rev-vdW-DF2 run on 1T-NiTe₂ (P3̄m1, No. 164) (remark: without LO-TO splitting) finished: top zone-centre optical mode = 214 cm⁻¹
r²SCAN run on PtCo₃Ge₂Si₂ (Pm, No. 6) finished: V/N = 13.0 Å³/atom
GGA-PBEsol run on ordered Cd₀.₅Zn₀.₅O (P4̄m2, No. 115) (remark: doubtful: the gap is so narrow that the bands may be crossed or inverted) finished: calculated lowest direct band-gap energy E_dir = 0.038 eV
GGA-PBEsol run on ordered Ba₀.₅Sr₀.₅TiO₃ (Fm3̄m, No. 225), ε_biax = +2.4% in the (001) plane finished: theoretical density = 5.482 g/cm3, average nearest-neighbor distance = 2.142 Å, min. Ba–1NN distance = 2.798 Å, distance from barium to the furthest atom in its first coordination sphere = 2.851 Å, out-of-plane strain normal to (001) = -1.455 %
GGA-PBE run on Ti₃CN₂ (P3̄m1, No. 164), (0001) plane strained biaxially by +1.5%, remaining dimensions unchanged finished: lowest optical-branch frequency at the BZ center (negative for an imaginary mode) = 151.4 cm⁻¹
rev-vdW-DF2 run on MgGeO₂ (P4/nmm, No. 129) finished: electron band mass = 0.48 m₀
GGA-PBEsol run on CsPbIClBr (Pmmm) finished: V/N = 41.7 Å³/atom
GGA-PBE run on RhCu₃ (Cmme, No. 67) finished: DOS within ~0.2 eV of E_F = 0.709 states/eV per atom
MACE-MPA-0+D3(BJ) (machine-learned potential) run on ordered Sn₀.₅Si₀.₂₅Ge₀.₂₅O₂ (I4̄, No. 82) finished: lowest optical-branch frequency at the BZ center (negative for an imaginary mode) = 99.87 cm⁻¹
PET-OMat-S (machine-learned potential) run on HfMoVC2 (R3m) finished: lowest optical-branch frequency at the BZ center (negative for an imaginary mode) = 105.6 cm⁻¹
PBEsol+D3(BJ) run on InGaSe2 (P3m1), -1.5% uniaxial strain along [11-20] finished: V/N = 25.1 Å³/atom
HSE06 run on Li₅NbO₅ (C2/m, No. 12) finished: calculated lowest direct band-gap energy E_dir = 4.768 eV
r²SCAN run on Bi₂TiFeO₆ (Amm2, No. 38) finished: E_f = -1.89 eV atom⁻¹
GGA-PBEsol run on Ge₅HfN₈ (I4̄, No. 82) (remark: without LO-TO splitting) finished: top zone-centre optical mode = 865 cm⁻¹
LDA run on ordered MoS₀.₅SeTe₀.₅ (Pm, No. 6) finished: hole eff. mass (directional harmonic avg.) = 1.131 m₀
GGA-PBE run on ordered Mg₀.₂₅Zn₀.₇₅O (P3m1, No. 156), ε_biax = -1.5% in the (0001) plane finished: V/N = 12.1 Å³/atom
GGA-PBE run on InBAs2 (P-4m2), +4.5% biaxial strain in the (001) plane finished: lowest optical-branch frequency at the BZ center (negative for an imaginary mode) = 80.93 cm⁻¹
PET-MAD-S 1.6 (machine-learned potential) run on ordered In₀.₅Ga₀.₅N (P3m1, No. 156) finished: V/N = 13.4 Å³/atom
optB88-vdW run on CaGa₂ (P6₃/mmc, No. 194) finished: DOS within ~0.2 eV of E_F = 0.125 states/eV per atom
GGA-PBE run on Ga₆NP₅ (C222, No. 21) finished: distance from phosphorus to the furthest atom in its first coordination sphere = 2.404 Å
GGA-PBE run on BaCu₂PAs (I4mm, No. 107) finished: DOS within ~0.2 eV of E_F = 0.475 states/eV per atom
MACE-MPA-0 (machine-learned potential) run on L12 TiAl₃ (Pm3̄m, No. 221) finished: E_f = -0.39 eV atom⁻¹ [expt.: TiAl3 (I4/mmm): formation enthalpy = -0.3827 eV/atom (298 K, direct reaction calorimetry)]
PBE+D3(BJ) run on ordered Mg₀.₂₅Cd₀.₂₅Zn₀.₅O (P3m1, No. 156) finished: hole eff. mass (directional harmonic avg.) = 0.597 m₀
GGA-PBE run on PtIr₂NiSi₄ (Pm, No. 6) finished: DOS within ~0.2 eV of E_F = 0.172 states/eV per atom